Calculated properties

* CdI2-type ZrTe₂, +1.5% [11̄00] uniaxial strain: LDA (VWN) computed E_gap 0.0 eV
* AgAu₃ (Pmm2), under 3 GPa pressure: DFT (PBEsol) computed E_gap 0.0 eV
* ordered Sn₀.₄Ge₀.₆S₀.₄Te₀.₆ (Cm), +1% [100] uniaxial strain, lateral dimensions fixed: DD-r²SCANH (remark: doubtful: the k-points may have missed a band edge, or a crossing of bands) computed E_gap 0.8 eV
* ZnCu₂Zr (Fm3̄m): rMS-RPBEl computed E_gap 0.0 eV
* GaAsSiTe (P3m1): PBEsol0 computed E_gap 1.4 eV
* AgCdPO₄ (I4̄): HLE17 computed E_gap 3.0 eV
* InGa4P2Sb3 (I-4m2), on the lattice of InGa4P2As3: DFT (PBEsol) (remark: doubtful: a control may not isolate what it is meant to, or may not be quite as described) computed E_gap 0.2 eV
* Ga₂YLaSi₂ (P3̄m1): hybrid DFT (HSE06) computed E_gap 0.0 eV
* PdHfSrAs₂ (I4̄m2), in the unit cell of SrHfNiAs₂: hybrid DFT (HSE06) computed E_gap 0.3 eV
* ordered Ba₂CuAs₀.₅P₀.₅ (P2/m): HISS computed E_gap 1.3 eV
* InCu₂ (C2/c), under biaxial strain of +1.2% in the (010) plane: DFT (PBEsol) computed E_gap 0.0 eV
* ordered BaI₀.₅Br₁.₅ (P4̄m2): hybrid DFT (HSE06) computed E_gap 5.2 eV
* ZrMn₂CdO₆ (R3): evGW@r²SCAN computed E_gap 2.8 eV
* Cs3RbBr3I (Amm2): DFT (PBEsol) computed E_gap 4.0 eV
* CdPbNa₂Cl₆ (R3), +0.5% [11̄00] uniaxial strain: HSE12 computed E_gap 4.9 eV
* Pt6InGe (P4/mmm): DFT (r2SCAN) computed E_gap 0.0 eV
* CaLaCoGa (F-43m): DFT (r2SCAN) (remark: not the ground state) computed E_gap 0.0 eV
* PdAl (R-3m): r²SCAN+SOC computed E_gap 0.0 eV
* Zn₂HgBeMg₂Te₆ (C2), sheared by +2.25% between the [100] and [010] axes: GLLB-SC computed E_gap 2.1 eV
* Cu3O (P-31m), at 12 GPa: HISS (remark: doubtful) computed E_gap 0.7 eV
* CoMn (Pm-3m): LAK computed E_gap 0.0 eV
* wurtzite AlAs: hybrid DFT (HSE06) computed E_gap 2.4 eV; vs lab value: AlAs (F-43m): band gap 2.2 eV (298 K)
* RuSi (Pnma), on the lattice of NiSi: hybrid DFT (HSE06) computed E_gap 0.0 eV; vs lab value: unstrained RuSi (P213): band gap 0.31 eV (activated resistivity)
* Ge2SnTe4 (C2/m): DFT-LDA computed E_gap 0.0 eV
* Cu₆ScY (P4/mmm), in the unit cell of YScZn₆: DFT (r2SCAN) computed E_gap 0.0 eV
* Re₃N (P6̄m2): PBEsol+SOC computed E_gap 0.0 eV
* rhombohedral LaFeO3 (R-3c), -1% uniaxial strain along [0001]: optB86b-vdW computed E_gap 0.0 eV
* GaO (Immm), under biaxial strain of +4.5% in the (001) plane: DFT (r2SCAN) computed E_gap 1.6 eV
* cooperite (PtS): hybrid DFT (HSE06) computed E_gap 1.6 eV; vs lab value: optical gap 0.8 eV (300 K, direct)
* In₂AsN (P4/mmm), under 6 GPa pressure: hybrid DFT (HSE06) computed E_gap 0.0 eV
* AlNbO4 (P2/c): DFT (r2SCAN) computed E_gap 3.7 eV
* ordered Ga₀.₅Al₁.₅NP (Pm), +4.5% [001] uniaxial strain, lateral dimensions fixed: evGW@r²SCAN computed E_gap 1.8 eV